compound & space group & system & experimental value & theory & atomic volume [A^3/atom] \\
\hline
Ag (silver) & C2/m & (001) in-plane biaxial strain of -2.4% & unstrained Ag (Fm-3m): volume = 17.05 Å³/atom (293 K, diffraction) & rVV10 & 17.9 \\
In5Sn & R32 & - & - & GGA-PBEsol & 25.9 \\
Ni2SiO4 & Fd-3m & -2.4% biaxial strain in the (111) plane & unstrained Ni2SiO4 (Fd-3m): volume = 9.30 Å³/atom (296 K, diffraction) & MACE-MPA-0 (machine-learned potential) & 9.4 \\
TaNbTi2Si4 & Pmmm & external pressure of 2.5 GPa & - & PET-OMat-S (machine-learned potential) & 15.2 \\
In4AlBN6 & P3m1 & external pressure of 12 GPa & - & GGA-PBEsol & 12.2 \\
MgZnO2 & Ima2 & - & - & MACE-MPA-0 (machine-learned potential) & 12.3 \\
CdZnSe2 & P-4m2 & - & - & Stillinger-Weber (force field) & 25.1 \\
Ti2TaNi6Pt3 & Pmm2 & - & - & LDA & 12.4 \\
GeBi2SeTe3 & Imm2 & - & - & SevenNet-0 (machine-learned potential) & 33.9 \\
Cd3HgTe4 & P-43m & - & - & LDA & 33.2 \\
Be (beryllium) & P63/mmc & (0001) in-plane biaxial strain of +1.6% & unstrained Be (P63/mmc): volume = 8.11 Å³/atom (diffraction) & revPBE & 8.4 \\
HTaO3 & R-3 & - & - & GGA-PBEsol & 11.3 \\
LaScAl2O6 & Imm2 & +1% uniaxial deformation along [001] & - & r²SCAN & 10.3 \\
4H-tin disulfide & - & - & - & PBE+D3(BJ) & 22.6 \\
AlGa2PAs2 & Imm2 & - & - & PET-OMat-S (machine-learned potential) & 22.7 \\
Zr3GeO8 & I-42m & +1% uniaxial strain along [100] & unstrained Zr3GeO8 (I-42m): volume = 10.91 Å³/atom (diffraction) & rigid-ion Morse (force field) & 11.2 \\
CuPt-type InGaAs2 & - & (0001) in-plane biaxial strain of +1.6% & - & GGA-PBEsol & 26.1 \\
LaAsTe3 & P21/m & - & - & LDA & 29.3 \\
3R-niobium disulfide & - & - & - & rev-vdW-DF2 & 19.4 \\
ZrSiGe2 & P3m1 & - & - & GGA-PBE & 25.4 \\
HfTi2NiSi4 & Pm & (100) in-plane biaxial strain of +1.5% & - & r²SCAN & 15.5 \\
B2 RhAl & Pm-3m & at 7.5 GPa & - & GGA-PBE & 13.1 \\
CSi7 & Cm & - & - & GFN1-xTB (tight binding) & 19.0 \\
WPbSi2O8 & Imm2 & external pressure of 5 GPa & - & GGA-PBEsol & 10.1 \\